Compound & Symmetry & System & Theory & Remark & Result & experiment \\
\hline
Ca4Ti3O10 & I4/mmm & at 20 GPa & TPSSh & - & theoretical energy gap 2.9 eV & - \\
Ti$_4$Al$_3$ & P6/mmm & - & HSE06 & - & formation energy from the elements -0.4 eV atom⁻¹ & - \\
Fe$_2$LaO & Imma & - & PBEsol & - & formation energy from the elements -0.6 eV atom⁻¹ & - \\
YMn₃Ga₉ & C2/m, no. 12 & same cell size and shape as YMn₃Al₉ & HISS & - & magnetic moment per atom 0.7 μB per atom & - \\
Na$_2$PbSiSe$_4$ & I-42m & - & HSE06 & - & strong optical absorption onset E$_{onset}$ at 10 μm⁻¹ 2.363 eV; real part of the complex refractive index at 589 nm 2.798; real part of the complex refractive index at 193 nm 1.763; imaginary refractive index (193 nm) 1.446 & - \\
HHgOF & Pmn2$_1$ & keeping the HCdOF lattice & GW (G₀W₀@r2SCAN) & - & theoretical energy gap 1.8 eV & - \\
CrBi4Te7 & C2/m & +0.8% biaxial strain in the (010) plane & CHGNet 0.3.0 (machine-learned potential) & - & E$_{strain}$ 0.262 meV atom⁻¹; average in-plane stress (σ$_{xx}$ + σ$_{yy}$)/2 (tensile > 0) 0.157 GPa & - \\
Sr$_6$AgPt & R-3 & - & PET-OMat-S (machine-learned potential) & - & V/N 45 Å3/atom & - \\
RbNiO$_6$I & P312 & at p = 1.5 GPa & r²SCAN & doubtful & harmonic mean of the directional hole effective masses 4.016 m₀ & - \\
rhombohedral TiAlO₃ & R3̄, no. 148 & (0001) plane strained biaxially by +1.5% & r²SCAN & - & magnetic moment per atom 0.2 μB per atom & - \\
perovskite SrNbNO$_2$ & - & - & vdW-DF3-opt2 & - & E − E(Ima2) 47.59 meV atom⁻¹ & - \\
WTiSi2 & Pmn21 & -2.4% biaxial strain in the (010) plane & r²SCAN & - & lattice parameter along the a axis 3.887 Å; unit-cell edge length b 6.175 Å; c-axis length 4.698 Å; mass density 8.479 g/cc; mean nearest-neighbor separation 2.456 Å; shortest W–neighbor distance in the first coordination shell 2.454 Å & - \\
MgSnCSe & Aem2 & - & r²SCAN & - & mass density 4.647 g/cc; mean nearest-neighbor separation 2.255 Å; lattice parameter along the a axis 7.635 Å; unit-cell edge length b 7.569 Å; c-axis length 11.58 Å & - \\
PbB$_2$ZrO$_6$ & R-3 & - & r²SCAN & - & theoretical min. direct gap 4.624 eV & - \\
ordered Rb$_{0.5}$K$_{2.5}$P & P3m1 & - & HSE06 & - & theoretical energy gap 0.8 eV & - \\
ordered Ga$_{0.2}$Al$_{0.8}$As$_{0.2}$Sb$_{0.8}$ & Cm & - & PBEsol & - & harmonic mean of the directional hole effective masses 0.158 m₀ & - \\
C$_{26}$H$_{26}$F$_2$N$_2$S$_3$ & P-1 & - & PBEsol+D3(BJ) & - & theoretical min. direct gap 1.111 eV & - \\
FeRh$_2$Ga$_3$ & P4/mmm & keeping the FeRh$_2$Al$_3$ lattice & vdW-DF-cx & - & theoretical energy gap 0.0 eV & - \\
Cu$_6$CoNi & P-6m2 & - & PBEsol & - & formation energy from the elements 0.0 eV atom⁻¹ & - \\
BaAl$_2$SnO$_6$ & P4/mmm & at p = 12 GPa & BLYP & - & mean density of states in a window of roughly ±0.2 eV centred on E$_F$ 0.165 states/eV per atom & - \\
ordered MgGeP$_{1.5}$As$_{0.5}$ & Amm2 & P1 chemical order, 50% hetero-pairs & PBEsol & - & mean density of states in a window of roughly ±0.4 eV centred on E$_F$ 0.206 states/eV per atom; ΔE vs. C2 order 115.8 meV atom⁻¹ & - \\
C1 Na1 O5 Pu1 & P6$_{3}$/mmc & - & HISS & - & magnetic moment per atom 0.4 μB per atom & - \\
γ-tellurium dioxide & - & +2.25% shear deformation between [010] and [100] & LDA & - & theoretical min. direct gap 3.249 eV & unstrained TeO2 (alpha-TeO2 (paratellurite), P41212): smallest direct gap 3.79 eV (powder, diffuse reflectance spectroscopy) \\
Ni$_2$Cu$_3$ & Immm & - & HISS & doubtful: the cell isn't fully relaxed & V/N 12 Å3/atom & - \\
GaAl4Sb5 & I-4m2 & - & r²SCAN & - & C13 40.17 GPa; C33 86.41 GPa; C44 41.57 GPa; Hill-averaged Poisson ratio 0.253; H$_V$ (empirical estimate) 4.978 GPa; longitudinal sound speed in the polycrystalline material 4.736 km s⁻¹ & - \\
Na2ScCoO4 & P2/m & - & MACE-MPA-0 (machine-learned potential) & - & V/N 11 Å3/atom & - \\
BaAu2SiSe4 & I222 & - & PBEsol & - & harmonic mean of the directional hole effective masses 0.321 m₀; Hill-averaged shear modulus G$_H$ 9.65 GPa; Hill-averaged Young's modulus 26.39 GPa; Hill-averaged Poisson ratio 0.368; longitudinal sound speed in the polycrystalline material 2.587 km s⁻¹ & - \\
SrCu$_2$GeSb$_2$ & P-3m1 & keeping the SrCu$_2$SnSb$_2$ lattice & r2SCAN+SOC & - & mean density of states in a window of roughly ±0.2 eV centred on E$_F$ 0.152 states/eV per atom & - \\
C2H6Br5SeTa & Cmc21 & - & r2SCAN+D3(BJ) & - & harmonic mean of the directional hole effective masses 2.362 m₀ & - \\
SrSnZnSb$_2$ & Cmc2$_1$ & - & r²SCAN & - & V/N 30 Å3/atom & - \\
Pd$_6$Se & R-3m & uniaxial strain ε = +1% along [1-100] & GFN1-xTB (tight binding) & - & E$_{strain}$ 0.156 meV atom⁻¹; tension-positive uniaxial stress 0.181 GPa & - \\
AmOI & - & 2D form & PBEsol+U & - & largest single-site spin moment (m$_{max}$) 6.113 μB & - \\